LuAuSi (F-43m)
functional: r2SCAN meta-GGA
heat of formation: -0.72 eV/atom

CaF2 (Fm-3m)
functional: DFT (PBE)
shear modulus: 38 GPa
Young's modulus (Y): 98 GPa
experiment: shear modulus = 42.4 GPa (fluorite, 298 K, Voigt-Reuss-Hill average), Young's modulus = 96 GPa

Na2LiCrF6 (P21/c)
functional: r2SCAN+U
remark: the magnetic order is undecided
net spin moment: 0.30 μB per atom

YbCuTeF (P4/nmm)
functional: r2SCAN meta-GGA
heat of formation: -1.97 eV/atom

Ba2SnPoO6 (R-3)
functional: r2SCANh
average volume per atom: 15.4 Å^3/atom

Tl4TeO5 (P-1)
functional: r2SCAN+rVV10
heat of formation: -0.96 eV/atom

AgIrF7 (C2/m)
functional: r2SCAN meta-GGA
heat of formation: -1.52 eV/atom

Rb2MnCl5 (P4/mmm)
functional: r2SCAN+U
net spin moment: 0.00 μB per atom

Mn3Cu3GeAs2 (P-62m)
functional: r2SCAN meta-GGA
FM stabilisation energy against the most favourable competing order: -150 meV per magnetic atom

Na2Li3AuS3 (C2/m)
functional: r2SCAN meta-GGA
average volume per atom: 18.9 Å^3/atom

LiCdIn2P3 (I-4m2)
functional: r2SCAN meta-GGA
average volume per atom: 22.8 Å^3/atom

Na2AgFeCl6 (P2_1/c)
functional: r2SCAN+U+rVV10
net spin moment: 0.00 μB per atom

Na3TiCl6 (P2_1/c)
functional: r2SCAN+U
average volume per atom: 23.0 Å^3/atom

Ce3Y4O12 (P-1)
functional: HSE06 hybrid DFT
computed E_gap: 3.80 eV

PrPt2Al5 (Immm)
functional: r2SCAN meta-GGA
remark: 4f moments left out
net spin moment: 0.00 μB per atom

Mn2NbN3 (Cmc2_1)
functional: r2SCAN meta-GGA
theoretical density: 5.26 g/cc
formation energy ΔEcp relative to the most competing phases: 23 meV atom⁻¹
atomization energy per atom: 5.36 eV/atom

Fe3Cr3S8 (R-3m)
functional: r2SCAN meta-GGA
average volume per atom: 17.5 Å^3/atom

NaAlGe (P4/nmm)
functional: DFT (PBE)
theoretical density: 3.13 g/cc
formation energy ΔEcp relative to the most competing phases: -87 meV atom⁻¹
atomization energy per atom: 2.94 eV/atom
N(EF): 0.18 per eV per atom

HgO (Pm-3m)
functional: r2SCAN+rVV10
net spin moment: 0.00 μB per atom

Na2LaBiO4 (C2)
functional: r2SCAN+rVV10
theoretical density: 6.26 g/cc
formation energy ΔEcp relative to the most competing phases: 24 meV atom⁻¹
atomization energy per atom: 4.78 eV/atom

Hg2NBr (P63/mmc)
functional: HSE06 hybrid DFT
computed E_gap: 2.15 eV

Cs2Tl2Al3F13 (P4mm)
functional: r2SCAN meta-GGA
computed Eg^dir: 4.41 eV

KCaSb (P4/nmm)
functional: DFT (PBE)
average volume per atom: 39.6 Å^3/atom

Os2HfGe (Fm-3m)
functional: r2SCAN meta-GGA
average volume per atom: 15.4 Å^3/atom

CaBe2N2 (P-3m1)
functional: r2SCAN meta-GGA
computed Eg^dir: 3.35 eV

CaIn2As2 (R-3m)
functional: r2SCAN+rVV10
theoretical density: 5.26 g/cc
formation energy ΔEcp relative to the most competing phases: -49 meV atom⁻¹
atomization energy per atom: 3.49 eV/atom

RbCaCoH6 (F-43m)
functional: r2SCAN meta-GGA
heat of formation: -0.37 eV/atom

NaMnF4 (P2_1/c)
functional: r2SCAN+rVV10
average volume per atom: 12.6 Å^3/atom
experiment: volume = 12.78 Å³/atom (diffraction)

CaGdMg2 (Fm-3m)
functional: DFT (PBE)
heat of formation: -0.08 eV/atom

Cs2Mg(CO3)2 (R-3m)
functional: HSE06 hybrid DFT
computed E_gap: 6.03 eV

LiAs4O6Cl (R-3m)
functional: r2SCAN+rVV10
computed E_gap: 3.96 eV

LaCrGe3 (P6_3/mmc)
functional: r2SCAN meta-GGA
average volume per atom: 19.8 Å^3/atom
experiment: volume = 19.20 Å³/atom (295 K, diffraction)